Calculated properties

Within B3LYP, LaScO3 [P3m1] is found to have a calculated E$_{g}$ of 5.37 eV. Experimentally, LaScO3 (Pnma) has a band gap of 6.0 eV (onset of optical conductivity).
Within GW (G0W0 from PBE), orthorhombic ordered Ge$_{0.25}$Si$_{0.75}$O$_{2}$ [Cmmm] (+1.6% (001) biaxial strain) is found to have a calculated E$_{g}$ of 6.39 eV.
Within TPSS, rhombohedral ordered Mg$_{0.5}$Zn$_{0.5}$Sn$_{0.5}$Ge$_{0.5}$O$_{3}$ [R3] is found to have a calculated E$_{g}$ of 2.51 eV.
rhombohedral PbGeBiAs [R3m] (+0.75% (10-10) biaxial strain) was studied in LDA, where its calculated E$_{g}$ equals 0.00 eV.